DFT results

InSe, nanosheet, biaxially strained in plane by -1.5% by MS2 => ionization energy 6.27 eV
Ba2ZnMoO6 [Fm-3m], at 8 GPa by PET-MAD-S 1.6+D3(BJ) (machine-learned potential) => volume 12.5 Å³ per atom
ferroelectric NaNO2, +1.6% uniaxial deformation along [010] by PBEsol => lowest optical phonon at the zone centre (negative if imaginary) 125.6 cm⁻¹
HfZrSi2O8 [Pmmm, no. 47], lattice fixed to that of HfZrGe2O8 by PBE => calculated band gap 1.42 eV
HfTiO4 [C2/m] by r2SCAN => electron effective mass 3.21 electron masses
Sn3Ge2Si9 [R3m] by r2SCAN => density of states within about 0.4 eV of the Fermi level 0.120 states/eV per atom
HfSe2 [P-3m1], on the lattice of HfS2 by r2SCAN+rVV10 (remark: without LO-TO splitting) => highest zone-center phonon 239 cm⁻¹
Zr4AgCu [C2/m, no. 12], ε_biax = +0.75% in the (010) plane by r2SCAN => longest distance from Cu to its first shell of neighbours 3.288 Å, strain normal to the (010) plane -0.681 %
tetragonal BaTiO3 [P4mm], +2.4% uniaxial strain along [001], other dimensions held by PBE => mean distance to the nearest neighbour 2.091 Å, shortest distance from Ti to its first shell of neighbours 1.803 Å, longest distance from Ti to its first shell of neighbours 2.012 Å
La2MnAlO6 [P4/mmm, no. 123] by PBEsol (remark: doubtful) => spin polarisation near the Fermi level -51.21 %
ScBN2 [P3m1, no. 156], at p = 4 GPa by PBE => calculated band gap 1.97 eV
CuAu-ordered Ga2PAs [P-4m2], +1% biaxial strain in the (100) plane by PBEsol => volume 21.6 Å³ per atom
Pt2Al9 [P21/c] by PET-OMat-S (machine-learned potential) => shear modulus (Hill average) 46.05 GPa, Young's modulus (Hill average) 121.2 GPa
CoNiO3 [R-3, no. 148] by PBEsol => lattice constant a 4.782 Å, lattice constant c 13.00 Å, density 6.409 g/cm³, mean distance to the nearest neighbour 1.872 Å, shortest distance from O to its first shell of neighbours 1.863 Å, longest distance from O to its first shell of neighbours 1.989 Å
Pb2Bi2Te5 [Cm, no. 8] by PBEsol => density 7.788 g/cm³, mean distance to the nearest neighbour 3.063 Å, lattice constant a 14.05 Å, lattice constant b 6.325 Å, lattice constant c 9.926 Å, β of the conventional cell 134.7 °; vs experiment: Pb2Bi2Te5 (Pb2Bi2Se5 type, P-3m1): density 8.1 g/cm³ (film, from lattice parameters, electron diffraction)
Cu6PbGa [Pmm2, no. 25] by PBE (remark: doubtful: it includes the strain energy of another functional's geometry) => formation energy 0.08 eV per atom
HfZr2GeO8 [Amm2, no. 38] by HSEsol => calculated band gap 4.18 eV
ScPb2PTe6 [Fm-3m, no. 225] by PET-MAD-S 1.6 (machine-learned potential) (remark: without LO-TO splitting) => highest zone-center phonon 215 cm⁻¹
PbBiFeTiO6 [Imm2, no. 44], -1.5% biaxial strain in (100), no Poisson relaxation by PBEsol => magnetic moment 0.50 μB per atom
MgHgZnS3 [P3m1] by PBEsol => electron effective mass 0.13 electron masses
Ta2O5 [Pbam, no. 55] by r2SCANh => calculated band gap 4.18 eV; vs experiment: Ta2O5 (phase not stated): band gap 4.2 eV (300 K)
SiGe3O8 [C2, no. 5], -1% uniaxial deformation along [010] by HSE06 => calculated smallest direct gap 5.801 eV
Hf2TiSiO8 [I-4m2, no. 119] by AM05 => volume 11.3 Å³ per atom
anatase HfO2 by r2SCAN => volume 13.8 Å³ per atom; vs experiment: HfO2 (P21/c): volume 11.53 Å³/atom (diffraction)
MoRe [Cmm2, no. 35] by PBE => longest distance from Mo to its first shell of neighbours 2.742 Å
InS, nanosheet, uniaxial Δa/a0 = -1.2%, with a the shortest lattice vector by r2SCAN => electron effective mass 0.26 electron masses
AgZn [P4/mmm, no. 123] by LDA => density of states within about 0.2 eV of the Fermi level 0.228 states/eV per atom
rutile GeO2 by PET-OMAD-S+D3(BJ) (machine-learned potential) => bulk modulus 235 GPa; vs experiment: bulk modulus 265 GPa (rutile, single crystal, isothermal, K' assumed 4, diamond anvil cell XRD)
ZnSnCSe [I212121, no. 24], +0.75% uniaxial deformation along [010] by PET-OMAD-S (machine-learned potential) => volume 19.2 Å³ per atom
cubic SrZrO3 [Pm-3m, no. 221] by RPBE => volume 14.9 Å³ per atom; vs experiment: SrZrO3 (Pnma): volume 13.79 Å³/atom (diffraction)
KLiNb2O6 [R3] by PBE (remark: doubtful) => electron effective mass 0.99 electron masses
TiNbO4 [Cmmm, no. 65] by PBEsol => density 5.145 g/cm³, mean distance to the nearest neighbour 1.982 Å, lattice constant a 6.621 Å, lattice constant b 6.756 Å, lattice constant c 2.955 Å, mean distance from the Nb site to its 6 nearest neighbours 2.021 Å